Simulation summary

Q: What does PBEsol give for ordered ZnS0.5Te0.5(11-20) surface (space group R3m, No. 160) (4.0 Å thick layer)?
A: The electron affinity χ is 3.08 eV.

Task: estimate the PBE result for Sc2AlN3 (space group P-3m1).
Answer: highest Γ-point phonon frequency of the simulation cell 685.7 cm⁻¹

Task: estimate the WC result for a neutral V_W center in ordered W0.5Mo0.5C (space group Pmm2, No. 25) (32-atom cell, chemical potentials of the pure elements) (remark: doubtful: it includes the strain energy of another functional's geometry).
Answer: defect formation energy 6.56 eV

Q: What does PBEsol give for Fe2CoPd(110) surface (space group P4/mmm, No. 123) (3.8 Å thick layer)?
A: The surface energy is 2.30 J/m2.

Q: What does PBEsol give for ScInSi2O7 (space group C2, No. 5)?
A: The heat of formation is -2.78 eV/atom.

Task: estimate the PBE+D3(BJ) result for a Sc_Ti center in TiPtSe4 (space group P-3m1, No. 164) (on 1 of 4 sublattice sites).
Answer: substitution energy E_sub -1.06 eV

Task: estimate the PBEsol result for BaSrAlNbO6 (space group I4/mmm, No. 139) (remark: doubtful: the cell and its end members may not have kept one structure).
Answer: energy relative to the composition-weighted average of Sr2AlNbO6 and Ba2AlNbO6 in their P4/mmm forms 4.834 meV per atom

Task: estimate the PBE+D3(BJ)+U result for Li4ZnCd3As4 (space group P-43m, No. 215).
Answer: hole conductivity effective mass (directional harmonic mean) 0.095 m₀, modulus of rigidity (Hill average) 34.74 GPa, VRH-averaged elastic modulus E 86.35 GPa, highest Γ-point phonon frequency of the simulation cell 337.5 cm⁻¹, energy relative to the composition-weighted average of LiCdAs and LiZnAs in their F-43m forms 3.831 meV per atom and νH 0.243

Q: What does WC give for face-centered cubic gold(111) surface (9.4 Å thick layer) (remark: doubtful: it includes the strain energy of another functional's geometry)?
A: The surface energy is 0.98 J/m2.
In the lab, Au (fcc, Fm-3m) shows a mean surface energy of 1.4 J/m² (solid surface tension).

Task: estimate the LDA result for a P_S center (site 3 of 4) in ordered W0.5Mo0.5S2 (space group P-3m1, No. 164) (on 1 of 32 sublattice sites).
Answer: computed max. energy gap near EF 0.332 eV and computed E_LUMO − E_HOMO 0.000 eV
In the lab, undoped W0.5Mo0.5S2 (alloy, P63/mmc) shows a band gap of 1.4 eV (photoluminescence at ambient conditions).

Q: What does PET-OMat-S (machine-learned potential) give for the (100) surface of orthorhombic MgGeN2 (space group Pna21) (11.1 Å film)?
A: The surface energy is 1.59 J/m2.

Task: estimate the r2SCAN result for lutetium nickel borocarbide(100) surface (space group I4/mmm, No. 139) (6.9 Å thick layer).
Answer: work function 4.28 eV